First-principles data

When monoclinic TaWMoS6 (Cm) (biaxial ε∥ = +2%, (001) plane) is calculated with rev-vdW-DF2, the electronic density of states near the Fermi level (within about 0.2 eV) is 0.328 states/eV per atom, the strain energy per atom is 5.447 meV per atom and the average in-plane stress (tensile positive) is 2.461 GPa.

When tetragonal CaOsPtSi2 (I-4m2) is calculated with DFT (PBEsol), the reflectance at 589 nm is 52.53 %, the n at 589 nm is 2.977, the optical constant k at λ = 589 nm is 3.044, the n at 193 nm is 2.065 and the optical constant k at λ = 193 nm is 1.894.

We ran r²SCAN+rVV10 on monoclinic NbMn2Te6 (C2/m) and found that its net spin moment is 0.53 μB per atom.

When orthorhombic In4SiS3 (Cmmm) is calculated with r2SCAN meta-GGA, the electronic density of states near the Fermi level (within about 0.4 eV) is 0.280 states/eV per atom and the relative energy vs. I4/mmm ordering is 32.93 meV per atom.

When cubic ordered Mg2Si0.5Ge0.5O4 (F-43m) (biaxial ε∥ = +1.5%, (001) plane) is calculated with HSE06 hybrid DFT, the theoretical band gap Eg is 5.79 eV.

When cubic nickelous oxide (NiO) (Fm-3m) (NSP calculation) is calculated with r2SCAN meta-GGA, the electronic density of states near the Fermi level (within about 0.4 eV) is 0.879 states/eV per atom.

We ran DFT (PBEsol) on triclinic CsB3S5 (P1) (uniaxial [100] strain of +3%, laterally clamped) and found that its effective mass of electrons is 1.14 m0.

We ran DFT (PBEsol) on triclinic GaB4As3PSb (P1) (biaxial ε∥ = +2%, (100) plane) and found that its mean atomic volume is 16.0 A^3/atom.

When B11 TiAu (P4/nmm) is calculated with r2SCAN meta-GGA, the mean atomic volume is 16.9 A^3/atom. Experiment gives TiAu (Pm-3m) a volume of 17.23 Å³/atom (diffraction).

We ran DFT (PBEsol) on trigonal HfCo2NiSi5 (P3m1) ([0001] axis strained uniaxially by -1.6%) and found that its theoretical band gap Eg is 0.00 eV.

When orthorhombic Ti3TaNb2GeSi2 (Imm2) is calculated with v2-sregTM, the electronic density of states near the Fermi level (within about 0.4 eV) is 0.765 states/eV per atom.

We ran DFT (PBEsol) on tetragonal ordered Sr0.5Ca0.5ZrO3 (P4/mmm) and found that its theoretical smallest direct gap is 3.567 eV.

When trigonal Ge2Ga2Te5 (P-3m1) is calculated with optB88-vdW, the theoretical band gap Eg is 0.00 eV.

We ran WC on tetragonal Sc3CoIn2 (P4/mmm) and found that its theoretical band gap Eg is 0.00 eV.

We ran LDA (VWN) on rhombohedral zinc metasilicate (ZnSiO3) (R32) and found that its effective mass of electrons is 0.33 m0.

We ran rev-vdW-DF2 on monoclinic GaBNP (C2/m) and found that its bulk modulus is 72 GPa.